Simulation summary

cubic antiperovskite Ca₃GeO (pressure: 4 GPa) was studied in PBEsol+D3(BJ), where its cell volume per atom equals 19 Å³/atom. Measurements on Ca3GeO (Pm-3m) at ambient pressure find a volume of 21.14 Å³/atom (diffraction).
Sr₃Ge₂O₇ (I4/mmm) (under uniaxial strain of +3% in the [110] direction, other dimensions fixed) was studied in DFT-HSE06, where its calculated minimum direct energy gap equals 3.516 eV.
MnRh5Cu2 (I4/mmm) was studied in HSEsol, where its calculated bandgap equals 0.0 eV.
A two-dimensional crystal of GeSb₂Te₄ (uniaxial strain of +2% parallel to the shortest primitive vector) was studied in HSE06@PBE (remark: doubtful), where its E_vac − E_VBM equals 5.2 eV.
Cs₂LiCrH₆ (P-3m1) (collinear AFM, moments changing sign from one (0001) plane to the next) was studied in revTPSS, where its highest spin moment of any atom equals 2.930 μB.
B1 CdO was studied in optB88-vdW, where its Debye temperature ΘD from the average sound velocity equals 381.8 K. As measured, it has a Debye temperature of 415 K (cubic).
Ba₂NiP₂ (I4/mmm) (pressure: 3 GPa) was studied in DFT-r2SCAN, where its a-axis length equals 4.524 angstrom, its c-axis lattice parameter equals 14.41 angstrom, its density ρ equals 4.450 g cm⁻³, its average distance from each atom to its closest neighbor equals 2.513 angstrom, its shortest center-to-vertex distance in the P coordination polyhedron equals 2.087 angstrom and its largest P–ligand distance in the first coordination shell equals 2.087 angstrom.
Ru₂CoAgAl₆ (Amm2) was studied in DFT-r2SCAN, where its DOS within ~0.2 eV of EF equals 0.354 states/eV per atom.
Within DFT-r2SCAN, inverse perovskite Ca₃SnO (uniaxial strain ∥ [111]: -1.5%) is found to have a cell volume per atom of 22 Å³/atom. Experiment gives unstrained Ca3SnO (Pm-3m) a volume of 22.59 Å³/atom (diffraction).
Within DFT-HSE06, AgNi₂VS₄ (P-42m) (remark: doubtful: it includes the strain energy of another functional's geometry) is found to have an E_form of -0.7 eV/atom.
ScPS2 (C2/c) was studied in DFT-r2SCAN, where its DOS within ~0.2 eV of EF equals 0.396 states/eV per atom.
Within r2SCAN+D3(BJ), O (Cmcm) (starting from the Cmcm structure) is found to have a bulk elastic modulus of 16 GPa. In experiments on O2 (γ, Pm-3n), the bulk modulus is 2.24 GPa (54 K, from elastic constants).